Calculated properties

HSE06 gives ZrNi5 [Cmmm] a formation enthalpy of -0.17 eV atom⁻¹. In the lab, ZrNi5 (F-43m) shows a formation enthalpy of -210 kJ/mol.